Calculated properties

| Formula | Symmetry | System | Method | Remark | Result | experiment |
|---|---|---|---|---|---|---|
| ordered Ga$_{0.5}$Al$_{0.5}$BN$_2$ | P3m1 | at 2 GPa | PBE+D3(BJ) | - | volumetric change -4.024 % | - |
| ordered Al$_{0.75}$In$_{0.25}$ | I4/mmm | -2% biaxial strain in the (001) plane | DFT (PBEsol) | doubtful: the k-mesh, or the interpolation on it, may be too coarse | lowest optical-branch frequency at the BZ center (negative for an imaginary mode) 111.7 cm⁻¹ | - |
| rock salt indium nitride | - | - | HSEsol | - | theoretical band gap 0.89 eV | InN (P63mc): band gap = 0.7 eV (300 K, direct) |
| ordered Sn$_{0.1}$Si$_{0.9}$ | I$\bar{4}$ | - | DFT (PBE) | - | E$_f$ 0.04 eV/atom | - |
| CaSe$_2$ | I4/mmm | - | PBE+D3(BJ) | - | cell parameter a 3.903 Å; length of lattice vector c 9.901 Å; volumetric mass density 4.361 g/cm3; average nearest-neighbor distance ⟨d$_{NN}$⟩ 2.647 Å; shortest Se nearest-neighbour distance 2.460 Å; maximum distance from Se to its first-shell neighbors 2.460 Å | - |
| ordered In$_{0.5}$Ga$_{0.5}$S$_{0.5}$Se$_{0.5}$ | - | nanosheet, +3% biaxial strain in its plane | hybrid DFT (HSE06) | - | theoretical band gap 2.27 eV | - |
| Mg$_7$Ta | Fm$\bar{3}$m | +3% uniaxial strain along [001] | MACE-MPA-0 (machine-learned potential) | - | V/N 21.2 Å³/atom | - |
| InSc$_3$SeTe$_5$ | - | nanosheet | HSE03 | - | theoretical band gap 0.00 eV | - |
| ordered Sn$_{0.1}$Ge$_{0.6}$Si$_{0.3}$ | Cm | -1.2% uniaxial strain along [100] | MACE-MPA-0 (machine-learned potential) | - | energy relative to the unstrained structure 1.213 meV/atom; uniaxial normal stress (compression negative) -1.392 GPa | - |
| ordered GaP$_{0.25}$As$_{0.25}$Sb$_{0.5}$ | P1 | Cm order with 54% unlike pairs | DFT (PBE) | - | cell parameter a 4.184 Å; cell parameter along the b axis 7.262 Å; length of lattice vector c 7.233 Å; volumetric mass density 5.036 g/cm3; average nearest-neighbor distance ⟨d$_{NN}$⟩ 2.498 Å | - |
| ordered Mg$_{0.5}$Cd$_{0.5}$MnO$_2$ | Pm | - | MACE-MPA-0 (machine-learned potential) | without LO-TO splitting | top zone-centre optical mode 483 cm⁻¹ | - |
| W$_4$VN$_5$ | I4/m | - | BLYP | - | theoretical band gap 0.00 eV | - |
| In$_2$NiSn | Fm$\bar{3}$m | - | PET-OMat-S (machine-learned potential) | - | elastic constant C$_{11}$ 42.82 GPa; elastic constant C$_{12}$ 66.48 GPa; elastic constant C$_{44}$ -25.86 GPa | - |
| SnZn3O4 | P3m1 | at 8 GPa | DFT (PBEsol) | - | cell parameter a 3.189 Å; length of lattice vector c 11.24 Å; volumetric mass density 6.354 g/cm3; average nearest-neighbor distance ⟨d$_{NN}$⟩ 1.973 Å; shortest O nearest-neighbour distance 1.929 Å; maximum distance from O to its first-shell neighbors 2.234 Å | - |
| SrAl2HfO6 | R32 | at 4 GPa | rVV10 | doubtful | harmonic mean of the directional hole effective masses 1.965 m0 | - |
| HfTaO$_4$ | P2$_1$/c | - | DFT (r2SCAN) | doubtful: it includes the strain energy of another functional's geometry | E$_f$ -3.29 eV/atom | - |
| Ba$_2$SbTaO$_6$ | P4/mmm | - | DFT (LDA) | - | N(E) within ~0.2 eV of E$_F$ 0.105 states/eV per atom | - |
| YSc$_2$InN$_4$ | I$\bar{4}$m2 | -1% uniaxial strain along [001] | DFT (LDA) | - | theoretical band gap 0.57 eV | - |
| purple plague (AuAl$_2$) | - | - | revPBE+D3(BJ) | - | V/N 17.5 Å³/atom | volume = 18.00 Å³/atom (diffraction) |
| HfSnS4 | R-3m | - | SevenNet-0 (machine-learned potential) | - | B$_0$ 88 GPa | - |
| SrFeO$_2$ | P4/mmm | - | DFT (r2SCAN) | - | theoretical band gap 0.00 eV | - |
| Sn3C2Ge | I-4m2 | - | DFT (PBE) | - | E$_f$ 0.71 eV/atom | - |
| LaBiAl$_2$O$_6$ | R32 | - | DFT (PBEsol) | - | theoretical minimum direct band gap 2.666 eV | - |
| B2NP | R3m | - | DFT (PBE) | doubtful: the result may have an error that comes from the set-up or the analysis | mean radius of the first coordination shell around the boron site 1.762 Å | - |